Computed values

Q: What does PBE+D3 give for LiHAs₂O₆ in #155?
A: The volume is 8 Å³/atom.

Task: estimate the DFT (LDA) result for Ru₂FeSn in #225.
Answer: volume 14 Å³/atom
Experiment gives it a volume of 14.91 Å³/atom (diffraction).

Q: What does DFT-PBE give for CrHfCN in #123?
A: The volume is 11 Å³/atom.

Task: estimate the DFT-PBEsol result for marcasite-type OsAs₂.
Answer: volume 17 Å³/atom
As measured, it has a volume of 16.66 Å³/atom (298 K, diffraction).

Q: What does EAM (force field) give for PtAu in #123 (remark: doubtful: it relaxed to a cell whose proportions differ from the given one's by over 8%)?
A: The volume is 16 Å³/atom.

Q: What does rev-vdW-DF2 give for TiF₂Cl₂ in #65 (+1% biaxial strain in the (010) plane)?
A: The volume is 23 Å³/atom.

Q: What does PET-MAD-S 1.6+D3(BJ) (machine-learned potential) give for W₃MoS₄Se₄ in #6?
A: The volume is 19 Å³/atom.

Task: estimate the PET-MAD-S 1.6 (machine-learned potential) result for AuSbAsI in #156 (at 2 GPa).
Answer: volume 25 Å³/atom

Task: estimate the BLYP result for L12 Pt₃In in #221.
Answer: volume 18 Å³/atom
Measurements on it find a volume of 15.86 Å³/atom (diffraction).

Task: estimate the MACE-MPA-0 (machine-learned potential) result for Ga₂In₂AsSb₃ in #6.
Answer: volume 31 Å³/atom

Task: estimate the DFT-PBEsol result for CaTiN₂ in #187.
Answer: volume 13 Å³/atom
When CaTiN2 (Pmmn) is measured, the volume is 13.41 Å³/atom (293 K, diffraction).

Q: What does MACE-MPA-0 (machine-learned potential) give for cassiterite (SnO₂) (+1% biaxial strain in the (001) plane)?
A: The volume is 13 Å³/atom.
Experiment gives unstrained SnO2 (P42/mnm) a volume of 11.92 Å³/atom (diffraction).